Crystal & Symmetry & System & Functional & Remark & Result & experiment \\
\hline
Rh4Al & I4/m & (110) surface, 12.6 Å film & DFT-HSE06 & - & work function 4.65 eV & - \\
BaAu$_2$SnS$_4$ (010) surface & I222 & film 7.7 angstroms in thickness & HISS & doubtful: it includes the strain energy of another functional's geometry & surface energy 0.08 J/m² & - \\
MoPd$_4$ & R-3m & neutral Pd vacancy defect (next to 12 Pd), 35-atom simulation cell, Pd-rich chemical potentials & SOGGA & doubtful: it includes the strain energy of another functional's geometry & formation energy 1.92 eV & - \\
Ti$_4$TaV$_3$Si$_8$ & Pmm2 & neutral Ti vacancy defect (site 3 of 4), supercell size: 32 atoms & DFT-r2SCAN & - & mean outward shift of the defect site's first shell of neighbours -0.026 Å; largest shift of a host atom 0.110 Å & - \\
Li2CaGe & Fm-3m & (110) surface, 6.9 Å film & DFT-r2SCAN & - & surface energy 0.85 J/m² & - \\
iron molybdenum oxide FeMoO4 & #216 & As substituting for O (AsO), site fraction 1/16 & optB88-vdW+U & - & density of states within about 0.4 eV of the Fermi level 0.065 states/eV per atom; spin polarisation near the Fermi level -55.05 %; largest spin moment on one atom 3.727 μB & - \\
Ta$_2$Pd (010) surface & Fmmm & film 12.8 angstroms in thickness & DFT-PBEsol & - & density of states within about 0.2 eV of the Fermi level 0.833 states/eV per atom & - \\
Ag$_2$TeI$_4$ (100) surface & I4/m & film 4.0 angstroms in thickness & DFT-HSE06 & - & work function 5.97 eV & - \\
Ca$_3$Mg$_2$Al$_7$ (100) surface & C2/m & film 13.8 angstroms in thickness & DFT-r2SCAN & - & density of states within about 0.2 eV of the Fermi level 0.398 states/eV per atom & - \\
Ti$_6$AlCdP & P-62c & - & DFT-r2SCAN & - & formation energy -0.46 eV per atom & - \\
Ti$_6$MnP$_2$ & P31m & vanadium dopant on a Ti site (12-fold site), substituted fraction x = 1/18 & r2SCAN-L & doubtful: it includes the strain energy of another functional's geometry & substitution energy 0.00 eV & - \\
Au$_6$Ag$_5$Cu (001) surface & Immm & film 18.2 angstroms in thickness & DFT-PBEsol & - & surface energy 1.16 J/m² & - \\
Sr$_2$CuGaO$_3$S (100) surface & P4/nmm & film 5.8 angstroms in thickness & DFT-HSE06 & - & ionization energy 3.47 eV & - \\
BaNb$_2$O$_6$ & Pbam & - & DFT-PBEsol & - & lowest optical phonon at the zone centre (negative if imaginary) 37.85 cm⁻¹ & - \\
MoCrMnAl & F-43m & - & DFT-r2SCAN & doubtful & density of states within about 0.4 eV of the Fermi level 0.578 states/eV per atom; spin polarisation near the Fermi level -78.56 %; largest spin moment on one atom 1.752 μB & - \\
Sr$_2$Pd$_3$ & C2/c & - & DFT-PBEsol & - & density of states within about 0.4 eV of the Fermi level 0.322 states/eV per atom & - \\
Ca2LaAl9 & C2/m & neutral La interstitial, 36-atom cell, from the pure elements & optB88-vdW & doubtful: it includes the strain energy of another functional's geometry & formation energy 3.03 eV & - \\
ScPt$_2$Zn & I4/mmm & neutral Sc vacancy defect, supercell size: 32 atoms & HSE03 & - & density of states within about 0.4 eV of the Fermi level 0.254 states/eV per atom & - \\
MoReS$_4$ & C2/m & 2D form, number of layers: 2 & GAM & - & density of states within about 0.2 eV of the Fermi level 0.472 states/eV per atom & - \\
AgP$_2$BiS$_6$ & P-1 & Cl dopant on a S site (site 2 of 6), substituted fraction x = 1/24 & r2SCAN+D3(BJ)-ATM & - & theoretical widest gap near the Fermi level 1.198 eV; theoretical gap between filled and empty levels 0.000 eV & undoped AgP2BiS6 (P-1): band gap = 1.7 eV (powder, 295 K, diffuse reflectance) \\
MgInCl$_3$ & Pm-3m & neutral Cl-on-In antisite defect, supercell size: 40 atoms, reference: pure elements & DFT-HSE06 & doubtful: it includes the strain energy of another functional's geometry & formation energy 4.01 eV & - \\
CaAl2Si2-type BaMg$_2$As$_2$ (11-20) surface & P-3m1 & film 8.9 angstroms in thickness & DFT-PBEsol & - & surface energy 0.74 J/m² & - \\
LiLuTe$_2$ (11-20) surface & P-3m1 & film 6.3 angstroms in thickness & HSEsol & - & electron affinity 3.51 eV & - \\
YNi$_3$Tl$_2$ & Cmmm & - & TM & - & density of states within about 0.4 eV of the Fermi level 0.920 states/eV per atom & - \\
BiSb$_3$Te$_6$ & P2$_1$/m & - & DFT-r2SCAN & doubtful: it includes the strain energy of another functional's geometry & formation energy -0.12 eV per atom & - \\
Bi5Sb7 & Cm & neutral Sb vacancy (site 1 of 5), 36-atom cell, Bi-rich & optB86b-vdW & doubtful: it includes the strain energy of another functional's geometry & formation energy 1.24 eV & - \\
Mg$_2$YPd$_5$ & I4/mmm & Zn dopant on a Mg site, substituted fraction x = 1/8 & HSE03 & - & density of states within about 0.4 eV of the Fermi level 0.279 states/eV per atom & - \\
CoAl$_{11}$ & P-3m1 & - & MS0 & - & density of states within about 0.4 eV of the Fermi level 0.428 states/eV per atom; spin polarisation near the Fermi level -11.15 %; largest spin moment on one atom 1.064 μB & - \\
Au$_3$Cu$_2$In (010) surface & Cmmm & film 12.9 angstroms in thickness & r2SCAN+SOC & - & density of states within about 0.2 eV of the Fermi level 0.308 states/eV per atom & - \\
VMoSi$_4$ & Cmme & - & BEEF-vdW & - & density of states within about 0.4 eV of the Fermi level 0.324 states/eV per atom & - \\
CaTlTeI & R3m & - & r2SCAN+rVV10 & - & volume 37.2 Å³ per atom & - \\
Ti$_3$GaCN & P-3m1 & - & OFR2 & - & density of states within about 0.4 eV of the Fermi level 0.407 states/eV per atom & - \\